Calculated properties

According to PET-OMat-S (machine-learned potential), MgHgS2 (P-4m2) (+1% (001) biaxial strain) has a volume of 25 Å³/atom. According to PBE0@PBE, Be4Te3Se (P-43m) has a calculated VBM–CBM gap of 3.3 eV. At the DFT-PBEsol level, hcp lutecium shows a volume of 27 Å³/atom. In experiments on Lu (P63/mmc), the volume is 29.69 Å³/atom (diffraction). At the DFT-PBEsol level, SrCaO2 (P4/mmm) shows an arithmetic mean of the Voigt and Reuss shear moduli of 67.63 GPa, an aggregate Young's modulus Y (VRH) of 166.4 GPa, a Γ-point frequency of the computational cell's topmost phonon branch of 378.4 cm⁻¹, a mixing energy relative to SrO and CaO in the Fm-3m structure of 50.68 meV per atom, a ν_VRH of 0.230 and a speed of sound (longitudinal, polycrystalline) of 6.693 km/s. At the PET-OMAD-S (machine-learned potential) level, B2AlP2Sb (I-4m2) shows an arithmetic mean of the Voigt and Reuss shear moduli of 65.63 GPa, an aggregate Young's modulus Y (VRH) of 163.5 GPa, an elastic tensor component C11 of 197.5 GPa, an elastic tensor component C12 of 36.98 GPa, an elastic tensor component C13 of 74.83 GPa and an elastic tensor component C33 of 200.4 GPa. According to DFT-PBEsol, ilmenite cadmium metatitanate (remark: without LO-TO splitting) has a highest phonon wavenumber at q = 0 (without LO–TO splitting) of 675 cm⁻¹. In experiments on CdTiO3 (R-3), the highest zone-centre phonon is 694 cm⁻¹ (powder, Raman spectroscopy). At the SCAN level, Li2RhGa (F-43m) shows a calculated VBM–CBM gap of 0.0 eV. According to GLLB-SC, TiSi2C3 (I-4m2) has a hole eff. mass (directional harmonic avg.) of 0.754 m_0. According to PET-OMAD-S (machine-learned potential), K3OI (Pm-3m) (external pressure of 4 GPa) has an orientation-averaged phonon thermal conductivity at 300 K of 1.260 W/m-K and a direction-averaged lattice contribution to the thermal conductivity at 300 K with every element isotopically pure of 1.265 W/m-K. At the WC level, CaZn2As2 (P-3m1) (external pressure of 4 GPa) (remark: doubtful) shows an average electron effective mass of 0.29 m_0. According to GW (G₀W₀@PBE), delafossite CuAlO2 (R-3m) has a calculated smallest direct gap of 3.510 eV. At the PET-OMAD-S (machine-learned potential) level, AlBAs2 (R3m) shows an elastic tensor component C44 of 45.23 GPa, a ν_VRH of 0.257, a Vickers hardness HV from an empirical formula of 7.472 GPa, a speed of sound (longitudinal, polycrystalline) of 5.941 km/s, a shear sound speed (polycrystalline) of 3.396 km/s and an elastic-constant Debye temperature TD of 427.5 K.